At the HSE06 level, triclinic Bi₂FeGaO₆ (P1, No. 1) shows an average volume per atom of 13.5 Å^3/atom.
At the rev-vdW-DF2 level, MgSc2Te4 (C2/m) shows an average volume per atom of 28.6 Å^3/atom.
At the r2SCAN+rVV10 level, orthorhombic Nd₂Ti₃O₈Br₂ (Pbcn, No. 60) shows an average volume per atom of 14.8 Å^3/atom.
According to r²SCAN, cubic LiCo₅S₈ (F4̄3m, No. 216) has an average volume per atom of 15.3 Å^3/atom.
At the r²SCAN level, orthorhombic Fe₃B₄ (Immm, No. 71) shows an average volume per atom of 7.7 Å^3/atom.
According to r²SCAN, tetragonal Ta₂Ga (I4/mcm, No. 140) has an average volume per atom of 16.7 Å^3/atom.
At the r²SCAN level, orthorhombic LuRuGe (Pnma, No. 62) shows an average volume per atom of 17.9 Å^3/atom. Experiment gives LuRuGe (Pnma) a volume of 17.81 Å³/atom (diffraction).
At the r2SCAN+D4 level, orthorhombic sulfur monobromide (Aea2, No. 41) shows an average volume per atom of 29.6 Å^3/atom. In the lab, it shows a volume of 30.02 Å³/atom (diffraction).
At the r²SCAN level, tetragonal CdInAlTe₄ (I4̄, No. 82) shows an average volume per atom of 34.5 Å^3/atom.
At the HSE06 level, cubic zinc monoxide (F4̄3m, No. 216) shows an average volume per atom of 11.9 Å^3/atom. As measured, ZnO (P63mc) has a volume of 11.90 Å³/atom (293 K, diffraction).
At the r2SCAN+rVV10 level, tetragonal magnesium thioaluminate (I4̄, No. 82) shows an average volume per atom of 21.8 Å^3/atom. In experiments on MgAl2S4 (Pnma), the volume is 19.10 Å³/atom (diffraction).
At the r²SCAN level, orthorhombic Ti₂PdCu₂ (Immm, No. 71) (NSP calculation) shows an average volume per atom of 14.0 Å^3/atom.
According to r²SCAN, cubic Au₂TiAl (Fm3̄m, No. 225) has an average volume per atom of 16.5 Å^3/atom.
At the r²SCAN level, tetragonal Ru₃PdGa₄ (P4/mmm, No. 123) shows an average volume per atom of 13.7 Å^3/atom.
At the HSE06 level, tetragonal BaSiP₂ (I4̄2d, No. 122) shows an average volume per atom of 24.6 Å^3/atom.
At the r2SCAN+rVV10 level, Ag2InBSe4 (P1) (no spin) shows an average volume per atom of 22.9 Å^3/atom.